DFT results

Within HSE06, Ga7PAs6 [Cm] is found to have a theoretical widest gap near the Fermi level of 1.538 eV and a theoretical gap between filled and empty levels of 1.538 eV.
Within HSE06, Ga14PbAl10N25 [P1] is found to have a theoretical widest gap near the Fermi level of 2.157 eV, a theoretical gap between filled and empty levels of 0.682 eV and a largest spin moment on one atom of 0.193 μB.
Within r²SCAN+D3(BJ), In5Al2P7 [P1] is found to have a theoretical widest gap near the Fermi level of 1.752 eV and a theoretical gap between filled and empty levels of 1.752 eV.
Within MS0, RbKTeF6 [P3] is found to have a theoretical widest gap near the Fermi level of 5.044 eV and a theoretical gap between filled and empty levels of 5.044 eV.
A Cs substitutional on K (Cs_K) (next to 4 F and 2 H) in K2HF [P4/mmm] (1 in 16) was studied in mBEEF, where its theoretical widest gap near the Fermi level equals 4.531 eV and its theoretical gap between filled and empty levels equals 4.531 eV.
A neutral O vacancy in ZnO [Pm-3n] (24-atom cell) was studied in DD-r²SCANH, where its theoretical widest gap near the Fermi level equals 3.715 eV and its theoretical gap between filled and empty levels equals 3.715 eV. When undoped ZnO (P63mc) is measured, the band gap is 3.44 eV (0 K, direct).
A Sb substitutional on Si (Sb_Si) in Si2SSe3 [Cm] (12.5% Sb) was studied in B3PW91 (remark: doubtful: the cells may be in different spin or electronic states, so their differences needn't come from the stated change), where its theoretical widest gap near the Fermi level equals 1.118 eV and its theoretical gap between filled and empty levels equals 0.000 eV.
Within HSE06, a neutral vacant Ni site (Va_Ni) in Ca3MnNiO6 [R-3c] (44-atom cell) (remark: not the ground state) is found to have a theoretical widest gap near the Fermi level of 3.245 eV, a theoretical gap between filled and empty levels of 0.146 eV, a net spin moment of the cell of 16 μB and a largest spin moment on one atom of 2.703 μB.
Within HISS, neutral O in an interstitial position (O_i) in KMnF4 [P21/c] (24-atom cell) is found to have a theoretical widest gap near the Fermi level of 4.767 eV, a theoretical gap between filled and empty levels of 4.767 eV, a net spin moment of the cell of 16 μB and a largest spin moment on one atom of 3.462 μB.
Within RS-DDH, Cu substituting for Sn in Sr2SnO4 [P42/ncm] (1 in 4) (remark: doubtful: the run may have ended in a false, metastable or unconverged electronic or spin state) is found to have a theoretical widest gap near the Fermi level of 2.235 eV, a theoretical gap between filled and empty levels of 0.000 eV, a net spin moment of the cell of 0.500 μB and a largest spin moment on one atom of 0.300 μB. Experimentally, undoped Sr2SnO4 (Cmce) has an optical gap of 4.6 eV (roughly, at an unstated temperature, by optical absorption).
Within vdW-DF2, a neutral vacant O site (Va_O) (site 3 of 3) in NaLa2IrO6 [P21/c] (40-atom cell) is found to have a theoretical widest gap near the Fermi level of 1.730 eV and a theoretical gap between filled and empty levels of 0.000 eV.
A Te substitutional on Ru (Te_Ru) in FeSi-type RuSi [P213] (1 in 16) was studied in PBEsol0 (remark: doubtful), where its theoretical widest gap near the Fermi level equals 0.213 eV, its theoretical gap between filled and empty levels equals 0.000 eV, its net spin moment of the cell equals 0.250 μB and its largest spin moment on one atom equals 0.109 μB. Experiment gives undoped RuSi (P213) a band gap of 0.26 eV (electrical transport).